First-principles data

[OFR2] CeCu2Si2 [I4/mmm, no. 139]: magnetic moment per atom = 0.00 μB/atom
[PBE0] rock-salt UO: magnetic moment per atom = 1.07 μB/atom
[rVV10] MoBr3 [Pmmn, no. 59] (remark: in its own antiferromagnetic order): magnetic moment per atom = 0.00 μB/atom
[revTPSS] kieserite-type FeSO4·H2O (remark: in its own antiferromagnetic order): magnetic moment per atom = 0.00 μB/atom
[BLYP] body-centered cubic Mo: magnetic moment per atom = 0.00 μB/atom
[r2SCAN+D4] α-MnSO4 (remark: in its own antiferromagnetic order): magnetic moment per atom = 0.00 μB/atom
[vdW-DF3-opt2] rock-salt NiO (remark: in its own antiferromagnetic order): magnetic moment per atom = 0.00 μB/atom
[vdW-DF3-opt2] L12 TmPt3 (remark: 4f moments left out): magnetic moment per atom = 0.00 μB/atom
[PBE+D3] Cu2MnAl Heusler alloy [Fm-3m]: magnetic moment per atom = 0.86 μB/atom [experimental value: saturation moment per atom = 0.9 μB (single crystal, 4 K, vibrating sample magnetometer)]
[LAK] FeV2O4 [Fd-3m] (remark: in its own antiferromagnetic order): magnetic moment per atom = 0.00 μB/atom [experimental value: saturation moment per atom = 0.279 μB (spinel, 4.2 K)]
[RPBE] AlB2-type VB2: magnetic moment per atom = 0.00 μB/atom
[DFT-PBEsol] C15 HfV2 [Fd-3m]: magnetic moment per atom = 0.00 μB/atom
[DFT-r2SCAN] Pt2B [P63/mmc]: magnetic moment per atom = 0.00 μB/atom
[DFT-HSE06] orthorhombic Co2Si: magnetic moment per atom = 0.84 μB/atom
[AM05] cubic VN: magnetic moment per atom = 0.00 μB/atom
[vdW-DF3-opt2] bcc V: magnetic moment per atom = 0.00 μB/atom
[LAK] Pd [Fm-3m, no. 225]: magnetic moment per atom = 0.42 μB/atom
[optB88-vdW] B2 HfRu: magnetic moment per atom = 0.00 μB/atom
[B3LYP] B2 RuAl [Pm-3m]: magnetic moment per atom = 0.00 μB/atom
[BLYP] millerite (NiS) [R3m, no. 160]: magnetic moment per atom = 0.00 μB/atom
[optB88-vdW] almandine garnet Fe3Al2Si3O12 (remark: in its own antiferromagnetic order): magnetic moment per atom = 0.00 μB/atom
[SCAN] B2 YRh: magnetic moment per atom = 0.00 μB/atom
[r2SCAN+D3] ErFeO3 [Pnma, no. 62] (remark: in its own antiferromagnetic order; 4f moments left out): magnetic moment per atom = 0.00 μB/atom
[r2SCANh] ε-FeSi [P213, no. 198] (remark: in its own antiferromagnetic order): magnetic moment per atom = 0.00 μB/atom [experimental value: FeSi (phase not stated): saturation moment per atom = 0.1 μB (5 K, disordered alloy, per Fe atom, magnetisation measurements)]